Calculated properties

Calculations on vaterite LuBO3 in C2/c with PBEsol ΔSCF, scaled to measurement yield a lowest Ce³⁺ 4f–5d absorption energy of 3.47 eV and an emission energy Eem of the 5d → 4f transition of Ce³⁺ of 3.33 eV.
Calculations on Lu4B2O9 in P2_1/c with PBEsol ΔSCF, scaled to measurement yield a lowest Ce³⁺ 4f–5d absorption energy of 3.06 eV and an emission energy Eem of the 5d → 4f transition of Ce³⁺ of 2.88 eV.